Calculated properties

crystal  space group  system  functional  remark  result  measured
rhombohedral KMgBr3  R-3  -  r2SCAN+rVV10  -  phonon frequency ω of the strongest Raman-active mode with ω > 50 cm⁻¹ 154 cm-1; scattering efficiency S of the strongest band at Raman shifts above 50 cm⁻¹ 18.0 10⁻⁹ per cm and steradian; total Raman scattering efficiency above 50 cm⁻¹ (excluding LO modes) 43.0 10⁻⁹ per cm and steradian; area of the dominant Raman line normalised to that of the whole spectrum 42 %; maximum zone-center phonon frequency without the nonanalytic correction 270 cm-1  -
cubic Ba3PCl3  Pm-3m  -  r2SCAN+rVV10  -  ΔEf -2.38 eV/atom  -
orthorhombic GdAgTi2O6(100) surface  Pmc21  -  r2SCAN meta-GGA  may be polar  surface energy 1.54 J m-2  -
tetragonal Rb2Li2HgCdS4  P-4m2  -  r2SCAN+rVV10  -  mass per unit volume 4.37 g/cc; formation energy with respect to competing phases 0 meV atom⁻¹; cohesive energy of the solid 3.06 eV/atom  -
Sr(ClO3)2  P21  -  r2SCAN meta-GGA  -  mass per unit volume 2.93 g/cc; formation energy with respect to competing phases 140 meV atom⁻¹; cohesive energy of the solid 3.21 eV/atom  Sr(ClO3)2 (orthorhombic, Fdd2): density = 3.15 g/cm³ (single crystal)
triclinic magnesium pyroborate  -  -  r2SCAN meta-GGA  -  mass per unit volume 2.92 g/cc; formation energy with respect to competing phases -17 meV atom⁻¹; cohesive energy of the solid 6.18 eV/atom  density = 2.92 g/cm³ (triclinic)
hexagonal AlMoO3  P63/mmc  -  r2SCAN+U  -  shear elastic modulus 88 GPa; elastic modulus 232 GPa  -
beta-gold monoselenide  -  -  optB86b-vdW  -  ΔEf -0.05 eV/atom  formation enthalpy = -7.95 kJ/mol (powder, 298.15 K, Knudsen effusion vapour pressure)
Chevrel-phase ThMo6S8  -  -  an independent-particle absorption spectrum (r2SCAN, shifted to HSE06's gap)  -  Δn(ω→0) in the IPA 0.213; difference in optical absorption threshold between polarizations 0.00 eV; n(0) (IPA) 3.89; electronic contribution to the relative permittivity at the independent-particle level 15.12; photovoltaic efficiency limit for an absorber thickness of 100 nm 24.6 %; computed absorption onset relative to the band gap 0.19 eV  -
trigonal TlCuCdSiS4  P31  temperature: 300  HSE06 hybrid DFT  -  lattice contribution to the thermal conductivity at 300 K, maximum over all directions (Boltzmann transport, HSE06) 0.76 W/m·K; mean lattice contribution to the thermal conductivity at 300 K with all elements monoisotopic (Boltzmann equation, HSE06) 0.71 W/m·K; relative weight of the four-phonon channel in the scattering of phonons that carry heat, from HSE06-based Boltzmann transport at 300 K 14.4 %; phonon mean free path at which the normalized cumulative κL reaches 0.5 (BTE with HSE06, T = 300 K) 43.7 nm; κL along a at 300 K (HSE06, BTE) 0.76 W/m·K; phononic thermal conductivity κph parallel to the crystallographic b axis at 300 K from the BTE at the HSE06 level 0.76 W/m·K  -
monoclinic LiTiOF  Pc  -  r2SCAN meta-GGA  -  shear elastic modulus 44 GPa; elastic modulus 114 GPa  -
rhombohedral Mg2Mn3Mo5N10  R3m  temperature: 300  Boltzmann equation in r2SCAN  without scattering by spins  average lattice thermal conductivity at 300 K (r2SCAN) 21.6 W/m·K; minimum principal component of κph(300 K) from the BTE at the r²SCAN level 7.34 W/m·K; ratio of κL in the most conductive direction to that in the least conductive at 300 K (Boltzmann transport, r²SCAN) 3.92  -